First-principles data

We ran PBEsol on trigonal La2O2Se (space group P-3m1) and found that its computed widest DOS gap near the Fermi level E_F is 2.354 eV and its computed HOMO-LUMO energy gap ΔE_HL is 2.354 eV.
When the neutral As vacancy in trigonal AlAsIn2P2 (space group P3m1) (24-site supercell) is calculated with PBE (remark: doubtful), the computed widest DOS gap near the Fermi level E_F is 0.230 eV.
We ran HSE06 on a neutral H interstitial in Hf2ZrTiO8 (space group I-4) (24-atom cell) (remark: doubtful) and found that its computed widest DOS gap near the Fermi level E_F is 3.558 eV, its M_tot per cell is 1 Bohr magnetons and its largest local spin magnetic moment μ_spin is 0.889 Bohr magnetons.
When the neutral Sn vacancy in orthorhombic HfO4Sn (space group Cmmm) (+3% biaxial strain in the (001) plane ({001} in the parent tetragonal cell), 24-atom supercell) is calculated with HSE06, the computed widest DOS gap near the Fermi level E_F is 1.942 eV, the computed HOMO-LUMO energy gap ΔE_HL is 0.104 eV, the M_tot per cell is 4 Bohr magnetons and the largest local spin magnetic moment μ_spin is 0.708 Bohr magnetons.
When a neutral Br-on-Cl antisite defect in tetragonal BrClLi6O2 (space group P4/mmm) (40-site supercell) is calculated with WC, the computed widest DOS gap near the Fermi level E_F is 4.576 eV and the computed HOMO-LUMO energy gap ΔE_HL is 4.576 eV.
When monoclinic AsGa2P (space group P2) is calculated with HSE06@PBE, the computed widest DOS gap near the Fermi level E_F is 1.956 eV and the computed HOMO-LUMO energy gap ΔE_HL is 1.956 eV. Measurements on AsGa2P (alloy, F-43m) find a band gap of 2.0 eV (300 K).
When Al at the Zn position in tetragonal As2MgNa2Zn (space group P-4m2) (doped at 1 in 4, biaxially strained by -2% in the (001) plane) is calculated with LDA, the computed widest DOS gap near the Fermi level E_F is 0.642 eV and the computed HOMO-LUMO energy gap ΔE_HL is 0.000 eV.
We ran PBE on Pb at the Li position in orthorhombic Ag2Cl4LiNa (space group Pmm2) (substituted fraction x = 1/4) and found that its computed widest DOS gap near the Fermi level E_F is 1.684 eV and its computed HOMO-LUMO energy gap ΔE_HL is 0.000 eV.
When C on a lattice site in diamond cubic Si (space group Fd-3m) (substituted fraction x = 1/32) is calculated with PBE, the computed widest DOS gap near the Fermi level E_F is 0.513 eV and the computed HOMO-LUMO energy gap ΔE_HL is 0.513 eV. As measured, undoped Si (diamond structure, Fd-3m) has a band gap of 1.1 eV (0 K).
When Zr at the Ti position in ordered inverse spinel O4TiZn2 (substituted fraction x = 1/4) is calculated with HSE03, the computed widest DOS gap near the Fermi level E_F is 3.932 eV and the computed HOMO-LUMO energy gap ΔE_HL is 3.932 eV. Experimentally, undoped O4TiZn2 (cubic inverse spinel, Fd-3m) has an optical gap of 3.56 eV (direct Tauc plot, phase assigned within multiphase powder, diffuse reflectance Tauc plot).
We ran HSE06 on Fe at the Ti position (site 2 of 2) in hexagonal BaO3Ti (space group P6_3/mmc) (substituted fraction x = 1/6) (remark: doubtful) and found that its computed widest DOS gap near the Fermi level E_F is 2.476 eV. As measured, undoped BaO3Ti (tetragonal, P4mm) has a band gap of 3.3 eV.
We ran PBEsol on cubic F3Y (space group Pm-3m) and found that its computed widest DOS gap near the Fermi level E_F is 7.349 eV and its computed HOMO-LUMO energy gap ΔE_HL is 7.349 eV.